When the (010) facet of NiCoHfSi2 in C2/m (d_slab = 3.7 Å) is calculated with r²SCAN, the work function Φ is 4.63 eV.
We ran GGA-PBE on the (100) facet of Ni2YB2C in I4/mmm (d_slab = 3.5 Å) and found that its work function Φ is 4.29 eV.
We ran GGA-PBE on a slab cut parallel to the (001) plane of Te (t ≈ 10 Å, outermost Te atoms replaced with S) and found that its mean nearest-neighbour distance is 2.585 angstrom, its distance between the outermost atomic planes is 5.170 angstrom and its distance from a substituent to the closest unsubstituted atom of the slab is 2.585 angstrom.
When the (10-10) surface of HfZr in R-3m (6.4 Å film) is calculated with GGA-PBEsol, the average DOS within approximately ±0.2 eV of the Fermi level is 1.358 states/eV per atom.
We ran GGA-PBE on the (010) surface of NbMo in Cmmm (9.1 Å film) and found that its mean nearest-neighbour distance is 2.721 angstrom, its vertical distance between the film's topmost and bottommost nuclei is 6.881 angstrom and its shortest interatomic distance d_min is 2.660 angstrom.
When La2Ni2Ga3Al in Cmmm is calculated with PW91, the average DOS within approximately ±0.2 eV of the Fermi level is 0.748 states/eV per atom.
When WN in P6_3mc is calculated with GGA-PBE, the average DOS within approximately ±0.4 eV of the Fermi level is 0.652 states/eV per atom.
When the (100) surface of KMgSb in P4/nmm (19.4 Å film) is calculated with GGA-PBE, the surface energy per unit area is 0.41 J m-2.
When CsAgCl2 in P4/mmm is calculated with MACE-MPA-0 (machine-learned potential), the average volume per atom is 33.6 Å^3/atom. In experiments on CsAgCl2 (Cmcm), the volume is 29.84 Å³/atom (diffraction).
When the (11-20) facet of SnNaN in P6_3mc (d_slab = 8.3 Å) is calculated with r²SCAN, the electron affinity is 2.81 eV.
When SnGeSeTe in P2_1/m is calculated with LDA (VWN) (remark: doubtful), the electron effective mass m* is 0.18 mₑ.
We ran r²SCAN on Ga substituting for Al in Sc2InAlN4 in Pmm2 (1 in 4) and found that its substitutional energy is 2.00 eV.